We ran DFT-r2SCAN on Rh2SiGe (Pmc21) (3 + 3 superlattice) and found that its E_form is -0.7 eV/atom. When LaPd2Ge2 (I4/mmm) is calculated with DFT-r2SCAN, the a-axis length is 4.385 Å, the length of lattice vector c is 10.12 Å, the ρ_calc is 8.478 g/cm3, the avg. NN distance r_NN is 2.689 Å and the mean interatomic distance between lanthanum and its 16 nearest neighbouring atoms is 3.347 Å. As measured, it has a = 4.338, c = 10.063 Å (CeAl2Ga2 type). When a sheet of ScSbTe3 (two layers, turned 180°, Te over Sb) is calculated with r2SCAN+D3(BJ), the a-axis length is 4.202 Å, the avg. NN distance r_NN is 2.932 Å, the vertical height h between the lowest and highest atoms is 17.50 Å and the centre-to-centre interlayer spacing is 10.39 Å. We ran DFT (LDA) on bulk Janus 3R-MoSSe and found that its calculated E_gap is 0.6 eV. In the lab, MoSSe (P3m1) shows a band gap of 1.96 eV (film, 1 layer, 13 K, scanning tunnelling spectroscopy).